Calculated properties

According to DFT (r2SCAN), AgSeO3 [Pnma] has a maximum atomic magnetic moment μ_max of 0.44 Bohr magnetons, a μ_0M_s of 0.17 T and an energy advantage of parallel spin alignment over the best alternative arrangement of 8 meV per magnetic atom.

According to DFT (PBE), MnNiPt [Pmma] has a maximum atomic magnetic moment μ_max of 3.58 Bohr magnetons, a μ_0M_s of 0.00 T, an absolute value of the spin polarization at EF of 0.0 % and an energy advantage of parallel spin alignment over the best alternative arrangement of -97 meV per magnetic atom.

According to DFT (r2SCAN), MnCrF4 [I4/mcm] has a maximum atomic magnetic moment μ_max of 4.38 Bohr magnetons, a μ_0M_s of 0.17 T and an energy advantage of parallel spin alignment over the best alternative arrangement of -9 meV per magnetic atom.

At the r2SCAN+rVV10 level, TlMn2Cr2O8 [Cmcm] (remark: the magnetic order is undecided) shows a maximum atomic magnetic moment μ_max of 2.59 Bohr magnetons, a μ_0M_s of 0.68 T, an absolute value of the spin polarization at EF of 100 % and an energy advantage of parallel spin alignment over the best alternative arrangement of 1.6 meV per magnetic atom.

According to r2SCAN+rVV10, Na4MgFe2As4 [I-42m] has a maximum atomic magnetic moment μ_max of 3.27 Bohr magnetons, a μ_0M_s of 0.00 T and an energy advantage of parallel spin alignment over the best alternative arrangement of -367.9 meV per magnetic atom.

At the DFT (r2SCAN) level, CoNiAl2 [Fm-3m] shows a maximum atomic magnetic moment μ_max of 1.07 Bohr magnetons, a μ_0M_s of 0.30 T, an absolute value of the spin polarization at EF of 43 % and an energy advantage of parallel spin alignment over the best alternative arrangement of 43 meV per magnetic atom.

At the r2SCAN+U+rVV10 level, rutile MoO2 [P42/mnm] shows a maximum atomic magnetic moment μ_max of 1.23 Bohr magnetons, a μ_0M_s of 0.68 T, an absolute value of the spin polarization at EF of 100 % and an energy advantage of parallel spin alignment over the best alternative arrangement of 88 meV per magnetic atom.

According to DFT (r2SCAN), perovskite EuPdH3 has a maximum atomic magnetic moment μ_max of 6.74 Bohr magnetons, a μ_0M_s of 1.49 T, an absolute value of the spin polarization at EF of 50 % and an energy advantage of parallel spin alignment over the best alternative arrangement of 6 meV per magnetic atom.

According to r2SCAN+U, CaFeSi2O6 [C2/c] has a maximum atomic magnetic moment μ_max of 3.48 Bohr magnetons, a μ_0M_s of 0.00 T and an energy advantage of parallel spin alignment over the best alternative arrangement of -2 meV per magnetic atom.

At the DFT (r2SCAN) level, Fe2IrTcO8 [P2] shows a maximum atomic magnetic moment μ_max of 3.66 Bohr magnetons, a μ_0M_s of 0.00 T, an absolute value of the spin polarization at EF of 100 % and an energy advantage of parallel spin alignment over the best alternative arrangement of -133 meV per magnetic atom.

At the r2SCAN+U level, Tl2TaWO6 [Imma] shows a maximum atomic magnetic moment μ_max of 0.29 Bohr magnetons, a μ_0M_s of 0.04 T, an absolute value of the spin polarization at EF of 36 % and an energy advantage of parallel spin alignment over the best alternative arrangement of 89.2 meV per magnetic atom.

At the r2SCAN+U level, AgTiF6 [P2_1/c] shows a maximum atomic magnetic moment μ_max of 0.47 Bohr magnetons, a μ_0M_s of 0.00 T and an energy advantage of parallel spin alignment over the best alternative arrangement of -64 meV per magnetic atom.

According to r2SCAN+rVV10, Ag3Ti3I14 [P1] (remark: the magnetic order is undecided) has a maximum atomic magnetic moment μ_max of 0.89 Bohr magnetons, a μ_0M_s of 0.02 T and an energy advantage of parallel spin alignment over the best alternative arrangement of 0.0 meV per magnetic atom.

According to DFT (r2SCAN), LiMn2AsS [P4/nmm] has a maximum atomic magnetic moment μ_max of 3.83 Bohr magnetons, a μ_0M_s of 0.00 T and an energy advantage of parallel spin alignment over the best alternative arrangement of -518 meV per magnetic atom.

At the DFT (r2SCAN) level, V2Cl5F [Fdd2] shows a maximum atomic magnetic moment μ_max of 1.54 Bohr magnetons, a μ_0M_s of 0.00 T and an energy advantage of parallel spin alignment over the best alternative arrangement of -4.2 meV per magnetic atom.

According to DFT (r2SCAN), Gd2BiAuO6 [P-1] has a maximum atomic magnetic moment μ_max of 6.84 Bohr magnetons, a μ_0M_s of 0.00 T and an energy advantage of parallel spin alignment over the best alternative arrangement of -2 meV per magnetic atom.

According to r2SCAN+rVV10, NaLaVO4 [P4/nmm] has a maximum atomic magnetic moment μ_max of 0.66 Bohr magnetons, a μ_0M_s of 0.00 T and an energy advantage of parallel spin alignment over the best alternative arrangement of -70 meV per magnetic atom.

At the r2SCAN+U level, Sr6Mn3O10 [Immm] shows a maximum atomic magnetic moment μ_max of 3.57 Bohr magnetons, a μ_0M_s of 0.00 T, an absolute value of the spin polarization at EF of 0.0 % and an energy advantage of parallel spin alignment over the best alternative arrangement of -109 meV per magnetic atom.

At the r2SCAN+U level, Li2AlCrO4 [C2/m] shows a maximum atomic magnetic moment μ_max of 2.41 Bohr magnetons, a μ_0M_s of 0.00 T and an energy advantage of parallel spin alignment over the best alternative arrangement of -40 meV per magnetic atom.

According to r2SCAN+rVV10, Li2MnN2H2 [Ima2] has a maximum atomic magnetic moment μ_max of 3.59 Bohr magnetons, a μ_0M_s of 0.00 T and an energy advantage of parallel spin alignment over the best alternative arrangement of -498.1 meV per magnetic atom.

At the r2SCAN+rVV10 level, EuZnSn [Imm2] shows a maximum atomic magnetic moment μ_max of 6.81 Bohr magnetons, a μ_0M_s of 0.00 T, an absolute value of the spin polarization at EF of 0.0 % and an energy advantage of parallel spin alignment over the best alternative arrangement of -7 meV per magnetic atom.

At the r2SCAN+rVV10 level, Mn2P [P4/nmm] shows a maximum atomic magnetic moment μ_max of 3.40 Bohr magnetons, a μ_0M_s of 0.00 T, an absolute value of the spin polarization at EF of 0.0 % and an energy advantage of parallel spin alignment over the best alternative arrangement of -85 meV per magnetic atom. Experimentally, Mn2P (hexagonal, P-62m) has an ordered moment of 0.02 μB (for Mn, 4.2 K, Mn I site).

According to r2SCAN+U+rVV10, InVI3 [R3c] has a maximum atomic magnetic moment μ_max of 2.70 Bohr magnetons, a μ_0M_s of 0.00 T and an energy advantage of parallel spin alignment over the best alternative arrangement of -7 meV per magnetic atom.

According to r2SCAN+rVV10, Tl3Mo2Br9 [P1] has a maximum atomic magnetic moment μ_max of 1.84 Bohr magnetons, a μ_0M_s of 0.00 T and an energy advantage of parallel spin alignment over the best alternative arrangement of -168 meV per magnetic atom.

According to DFT (r2SCAN), AgF2 [Pna2_1] has a maximum atomic magnetic moment μ_max of 0.48 Bohr magnetons, a μ_0M_s of 0.00 T and an energy advantage of parallel spin alignment over the best alternative arrangement of -72 meV per magnetic atom. Measurements on AgF2 (Pbca) find an ordered moment of 0.7 μB (for Ag).

At the DFT (r2SCAN) level, Th2MnSi2 [P4/mbm] shows a maximum atomic magnetic moment μ_max of 4.07 Bohr magnetons, a μ_0M_s of 0.00 T, an absolute value of the spin polarization at EF of 0.0 % and an energy advantage of parallel spin alignment over the best alternative arrangement of -36 meV per magnetic atom.

According to DFT (r2SCAN), YZrSb [I4/mmm] (remark: the magnetic order is undecided) has a maximum atomic magnetic moment μ_max of 0.10 Bohr magnetons, a μ_0M_s of 0.06 T, an absolute value of the spin polarization at EF of 26 % and an energy advantage of parallel spin alignment over the best alternative arrangement of 0.0 meV per magnetic atom.

At the r2SCAN+U level, NaV2F6 [P4/nbm] shows a maximum atomic magnetic moment μ_max of 1.87 Bohr magnetons and an energy advantage of parallel spin alignment over the best alternative arrangement of 3 meV per magnetic atom.

According to DFT (r2SCAN), Na2Mn3S4 [I-42m] (remark: the magnetic order is undecided) has a maximum atomic magnetic moment μ_max of 4.14 Bohr magnetons, a μ_0M_s of 0.27 T and an energy advantage of parallel spin alignment over the best alternative arrangement of -331 meV per magnetic atom.

At the r2SCAN+U level, CaCr2O4 [P2/c] shows a maximum atomic magnetic moment μ_max of 2.40 Bohr magnetons, a μ_0M_s of 0.00 T and an energy advantage of parallel spin alignment over the best alternative arrangement of -35 meV per magnetic atom. In experiments on CaCr2O4 (Pnma), the ordered moment is 2.88 μB (for Cr, 1.5 K, neutron powder diffraction).

According to r2SCAN+rVV10, RbRuF6 [R-3] has a maximum atomic magnetic moment μ_max of 1.62 Bohr magnetons, a μ_0M_s of 0.00 T and an energy advantage of parallel spin alignment over the best alternative arrangement of -2 meV per magnetic atom.

According to r2SCAN+U+rVV10, spinel Co2TiO4 [Fd-3m] has a maximum atomic magnetic moment μ_max of 2.61 Bohr magnetons, a μ_0M_s of 0.94 T and an energy advantage of parallel spin alignment over the best alternative arrangement of 2 meV per magnetic atom. Measurements on Co2TiO4 (alloy, Fd-3m) find an ordered moment of 2.11 μB (for Co, 1.6 K, neutron powder diffraction).